compound & symmetry & system & measured & method & remark & result \\
\hline
MnFePtNi$_{9}$ & Amm2 & - & - & PBEsol & - & volume 11.1 Å³/atom \\
TaW$_{2}$CN$_{2}$ & Amm2 & in the VW$_{2}$CN$_{2}$ lattice & - & PBEsol & - & mean distance to the nearest neighbour 2.130 Å; mean distance from the Ta site to its 6 nearest neighbours 2.172 Å \\
GeSe & - & sheet & - & optB88-vdW & doubtful: it relaxed to a cell whose proportions differ from the given one's by over 8% & ionization potential 5.07 eV \\
CdZn$_{3}$S$_{2}$Se$_{2}$ & P3m1 & uniaxial ε_[1$\bar{1}$00] = +2.4%, ε$_{⊥}$ = 0 & - & PBE & - & energy relative to the unstrained cell 3.333 meV/atom; uniaxial stress, positive in tension 2.053 GPa \\
GeSnO4 & Cmmm & - & - & GW (G0W0@LDA) & - & calculated band gap 2.45 eV \\
InCuO & C2/c & - & - & PBEsol & - & calculated band gap 0.00 eV \\
GeSiO$_{4}$ & I$\bar{4}$m2 & - & - & r2SCAN & doubtful: it includes the strain energy of another functional's geometry & formation energy -2.28 eV/atom \\
Ge$_{3}$Si$_{3}$N$_{8}$ & C2 & uniaxial ε_[001] = -4.5%, ε$_{⊥}$ = 0 & - & PBEsol & - & uniaxial stress, positive in tension -15.00 GPa \\
Pd$_{2}$GeSi & Pmn2$_{1}$ & - & - & PBE & - & longest distance from Si to its first shell of neighbours 2.899 Å \\
GaAlAs$_{2}$ & P$\bar{4}$m2 & in the GaAlP$_{2}$ lattice & - & LDA & - & calculated band gap 1.08 eV \\
Rb2LiMoF6 & Fm-3m & on the lattice of Cs2LiMoF6 & - & PBEsol & - & largest spin moment on one atom 2.510 μB \\
MgSiO$_{2}$I$_{2}$ & Pmm2 & - & - & PBE+D3(BJ) & - & density of states within about 0.2 eV of the Fermi level 0.196 states/eV per atom \\
Li2PbTa2O7 & I4/mmm & - & - & MACE-MPA-0 (machine-learned potential) & without LO-TO splitting & highest zone-center phonon 757 cm-1 \\
Sr$_{2}$TiSnO$_{6}$ & P4/mbm & - & - & PBEsol & - & formation energy -2.80 eV/atom \\
Mo$_{4}$S$_{7}$Se & Cm & uniaxial strain ε = +1% along [010] & - & r²SCAN+D3(BJ) & - & longest distance from S to its first shell of neighbours 2.410 Å; mean transverse strain -0.192 % \\
MnVO$_{4}$ & Pmn2$_{1}$ & - & - & r2SCAN & - & magnetic moment 0.67 μB/atom \\
SnSSe & Cc & uniaxial ε_[010] = +1.6%, ε$_{⊥}$ = 0 & - & GLLB-SC & doubtful & hole mass (harmonic mean over directions) 0.708 m_e \\
HfSe$_{2}$ & - & two-dimensional crystal, in-plane ε$_{xx}$ = ε$_{yy}$ = +2% & - & PBE+SOC & - & electron affinity 4.89 eV \\
In$_{2}$GaAlS$_{6}$ & R3 & - & - & PBE & - & electron effective mass 0.09 m_e \\
Li$_{4}$Cl$_{3}$Br & R$\bar{3}$m & under 8 GPa & - & HSE06 & - & calculated smallest direct gap 6.802 eV \\
Lu4Y2O9 & R3 & - & - & MACE-MPA-0 (machine-learned potential) & - & lowest optical phonon at the zone centre (negative if imaginary) 89.61 cm⁻¹ \\
RbTi$_{2}$CP & P4mm & - & - & PET-MAD-S 1.6 (machine-learned potential) & - & elastic constant C44 6.04 GPa \\
Sr$_{2}$In$_{3}$As$_{3}$ & P4mm & - & - & PBEsol & doubtful & density of states within about 0.2 eV of the Fermi level 0.272 states/eV per atom \\
orthorhombic perovskite LaYO$_{3}$ & - & - & - & PBE & - & volume 15.5 Å³/atom \\
Mg$_{6}$Zn$_{2}$PN & P4/mmm & - & - & PET-OMat-S (machine-learned potential) & - & volume 19.7 Å³/atom \\
A15 Mo$_{3}$Si & - & - & - & LAK & - & density of states within about 0.2 eV of the Fermi level 0.447 states/eV per atom \\
Al$_{4}$Sb$_{3}$P & P$\bar{4}$3m & - & - & r2SCAN & - & volume 27.0 Å³/atom \\
InGaAl₂N₄ & P3m1, trigonal & +1% biaxial strain parallel to (112̄0) & - & PBEsol & - & volume 12.0 Å³/atom \\
PbTe & Cmcm & - & - & MACE-MPA-0 (machine-learned potential) & - & energy relative to the rocksalt structure 30.60 meV/atom \\
Ga$_{3}$AlO$_{6}$ & R3 & biaxially strained by -1.5% in the (0001) plane & Al0.5Ga1.5O3 (alloy, monoclinic beta, C2/m): band gap 5.15 eV (film, XPS energy loss onset) & PBE0@PBE & - & calculated band gap 5.65 eV \\
Sn$_{2}$LaNbO$_{6}$ & P4/mmm & - & - & MACE-MPA-0 (machine-learned potential) & - & lowest optical phonon at the zone centre (negative if imaginary) -368.2 cm⁻¹ \\
Ti$_{3}$Ir$_{3}$GeSi$_{2}$ & P$\bar{6}$ & - & - & PBEsol & - & volume 14.5 Å³/atom \\